Simulation summary

MoPt2-type Ni2V, -2% uniaxial deformation along [100] by PBEsol => lowest ω_opt(Γ) (< 0 if imaginary) 187.9 1/cm
InGaPAs in R3m, +1.5% uniaxial strain along [0001] by GFN1-xTB (tight binding) (remark: without LO-TO splitting) => ω_max(Γ) 309 1/cm
MgCd2Zn2Te5 in R3m by PBE+D3(BJ) => hole conductivity effective mass (directional harmonic mean) 0.215 m_0
In3P2As in P3m1, (0001) in-plane biaxial strain of -0.5% by r2SCAN => out-of-plane strain ε_⊥ for the (0001) orientation 0.288 %
MnNa2GeO5 in P4/nmm by PBE+U => largest single-site spin moment (m_max) 3.000 Bohr magnetons
Cr3Si in Pm-3n by r2SCAN => volume per atom 11.2 Å³/atom; vs experimental value: volume = 11.81 Å³/atom (diffraction)
stannite-type ZnCu2GeSe4 by PET-OMAD-S (machine-learned potential) => volume per atom 21.4 Å³/atom; vs experimental value: volume = 21.73 Å³/atom (diffraction)
Hf2CO2 in I-4m2, under 3 GPa by PBEsol => lattice parameter along the a axis 3.467 Å, unit-cell parameter c 11.46 Å, theoretical density 9.666 g/cm^3, average nearest-neighbor distance 2.014 Å, ⟨d_NN⟩ (Hf site, 4-fold coordination) 2.072 Å
FeKSe2 in C2/c by PBE => theoretical smallest direct gap 0.572 eV
TiZrBa2O6 in P4/mmm, -1.2% uniaxial deformation along [110] by PBE => mean lateral strain ε_lat 0.288 %
CoCd2MgO4 in P3m1 by LDA (remark: not the ground state) => largest single-site spin moment (m_max) 2.585 Bohr magnetons
RuTiW2O8 in Cm by MACE-MPA-0 (machine-learned potential) => lowest ω_opt(Γ) (< 0 if imaginary) -117.6 1/cm
NiMnVSi in F-43m, under 16 GPa by LDA => net magnetization 0.00 Bohr magnetons per atom
wurtzite CdTe, (11-20) in-plane biaxial strain of -2% by PBEsol => volume per atom 33.6 Å³/atom; vs experimental value: unstrained CdTe (F-43m): volume = 34.01 Å³/atom (diffraction)
InSc2N3 in C2/m by PET-OMat-S (machine-learned potential) => volume per atom 12.0 Å³/atom
TiHfSrBaO6 in Pmmm, -2% uniaxial deformation along [001] by PBEsol => longest O–neighbour distance in the first coordination sphere 2.056 Å, mean lateral strain ε_lat 0.524 %
Al2GaScO6 in R3, +0.5% uniaxial deformation along [0001] by PBEsol => mean lateral strain ε_lat -0.100 %
Al3PAsSb in P3m1, under 8 GPa by r2SCAN => lowest ω_opt(Γ) (< 0 if imaginary) 49.62 1/cm
Hg6SeTe5 in P2/m by PBEsol => theoretical energy gap 0.00 eV
ZnMg5O6 in R3 by SevenNet-l3i5 (machine-learned potential) => E_f -2.43 eV atom⁻¹
Ni4GeSi3 in Pm by SevenNet-0 (machine-learned potential) => volume per atom 12.6 Å³/atom
GeS, isolated sheet, same cell size and shape as GeSe by HSE06 => theoretical smallest direct gap 2.142 eV
CoIr7Sc4 in C2/m, +2.4% uniaxial deformation along [001] by r2SCAN (remark: doubtful: it includes the strain energy of another functional's geometry) => strain energy per atom 4.385 meV per atom
LaPb2NbO6 in Pmm2 by PBE => E_f -2.20 eV atom⁻¹
GaS, sheet, on the lattice of GaSe by r2SCAN => CBM depth below vacuum 4.37 eV
Ta3VO10 in Pm, at 4 GPa by MACE-MPA-0+D3(BJ) (machine-learned potential) => volume per atom 11.8 Å³/atom
SiGe in Cm by PBEsol => lattice parameter along the a axis 12.99 Å, b 3.922 Å, unit-cell parameter c 5.540 Å, theoretical density 3.929 g/cm^3, average nearest-neighbor distance 2.377 Å, conventional unit cell angle β 115.2 °
Mg3Zn in P63/mmc by PBEsol => N(E) within ~0.2 eV of E_F 0.350 states/eV per atom
ilmenite CdSnO3 in R-3, at 3 GPa by PBE+D3(BJ) => volume per atom 13.2 Å³/atom
VMo2WTe8 in Pm, (001) in-plane biaxial strain of -1% by PBE+D3(BJ) => longest Te–neighbour distance in the first coordination sphere 2.799 Å, out-of-plane strain ε_⊥ for the (001) orientation 0.832 %
anatase-type ZrO2 in I41/amd, (001) in-plane biaxial strain of -1.5% by PBE => volume per atom 14.3 Å³/atom; vs experimental value: unstrained ZrO2 (P21/c): volume = 11.72 Å³/atom (diffraction)
AlHgSc6C2 in P4/mmm, (001) in-plane biaxial strain of -2.25% by PBEsol => lattice parameter along the a axis 4.360 Å, unit-cell parameter c 9.083 Å, theoretical density 5.013 g/cm^3, average nearest-neighbor distance 2.379 Å, min. Hg–1NN distance 3.083 Å, longest Hg–neighbour distance in the first coordination sphere 3.167 Å